1. AgInSeTe (space group R3m), +1.2% biaxial strain in the (0001) plane: r2SCAN density of states N(E) averaged over approximately EF ± 0.2 eV 0.247 states/eV per atom, E_strain 2.155 meV/atom, mean in-plane stress σ∥ (positive = tensile) 0.947 GPa
2. Gd2AgZn (space group P4/mmm), +2% biaxial strain in the (001) plane: MS-B86bl density of states N(E) averaged over approximately EF ± 0.2 eV 0.754 states/eV per atom, mean magnitude of the group velocity on the Fermi surface 3.579 10⁵ m/s, spin polarization ratio near the Fermi energy 21.02 %, maximum atom-resolved spin moment 7.008 μB
3. Ti5TaSb2 (titanium tantalum antimonide) (space group No. 115): HSE06 (remark: doubtful: the average over energy may be far from the value at the Fermi level itself, and can even change the other way) density of states N(E) averaged over approximately EF ± 0.2 eV 0.986 states/eV per atom
4. Mn2FePd6 (space group Fmmm): PBEsol (remark: not the ground state) density of states N(E) averaged over approximately EF ± 0.2 eV 0.857 states/eV per atom, spin polarization ratio near the Fermi energy -31.03 %, maximum atom-resolved spin moment 3.665 μB
5. neodymium cuprate (Nd2CuO4) (space group No. 139), on the lattice of Dy2CuO4: r2SCAN density of states N(E) averaged over approximately EF ± 0.2 eV 0.458 states/eV per atom, spin polarization ratio near the Fermi energy 83.82 %, maximum atom-resolved spin moment 2.564 μB [lab value: unstrained Nd2CuO4 (I4/mmm): ordered moment = 1.3 μB (for Nd, 0.4 K, neutron diffraction)]
6. LaAg2Pb2 intermetallic (space group No. 139): LDA (VWN) density of states N(E) averaged over approximately EF ± 0.2 eV 0.302 states/eV per atom
7. IrAgCu2Al4 (space group P3m1), -0.8% uniaxial strain along [0001]: MN12-L density of states N(E) averaged over approximately EF ± 0.2 eV 0.225 states/eV per atom
8. MnFe3Co3Pt intermetallic (space group No. 25), +1.6% biaxial strain in the (010) plane: BEEF-vdW density of states N(E) averaged over approximately EF ± 0.2 eV 0.820 states/eV per atom, spin polarization ratio near the Fermi energy -46.13 %, maximum atom-resolved spin moment 3.025 μB, E_strain 6.166 meV/atom, mean in-plane stress σ∥ (positive = tensile) 4.968 GPa